{"compound": "spinel Li2ZnCl4", "method": "PBE", "cell volume per atom [A^3/atom]": 20.2, "lab value": "volume = 19.77 Å³/atom (diffraction)"}
{"compound": "monoclinic TiSiO4", "space_group": "C2/m, No. 12", "method": "r²SCAN", "cell volume per atom [A^3/atom]": 10.0}
{"compound": "monoclinic Zn5HgS6", "space_group": "Pm, No. 6", "method": "MACE-MPA-0+D3(BJ) (machine-learned potential)", "cell volume per atom [A^3/atom]": 20.5}
{"compound": "orthorhombic Si2GeO6", "space_group": "C222, No. 21", "method": "r2SCAN+D3(BJ)", "cell volume per atom [A^3/atom]": 14.4}
{"compound": "rhombohedral Sn2CGe", "space_group": "R3m, No. 160", "method": "PBEsol", "cell volume per atom [A^3/atom]": 21.8}
{"compound": "monoclinic Ag2Ni3Sn2", "space_group": "C2/m, No. 12", "method": "PBE", "cell volume per atom [A^3/atom]": 17.6}
{"compound": "monoclinic In2Ga3As5", "space_group": "C2, No. 5", "method": "PET-MAD-S 1.6 (machine-learned potential)", "cell volume per atom [A^3/atom]": 24.9}
{"compound": "corundum-type Ga2O3", "method": "r²SCAN", "cell volume per atom [A^3/atom]": 9.6, "lab value": "Ga2O3 (C2/m): volume = 10.44 Å³/atom (273 K, diffraction)"}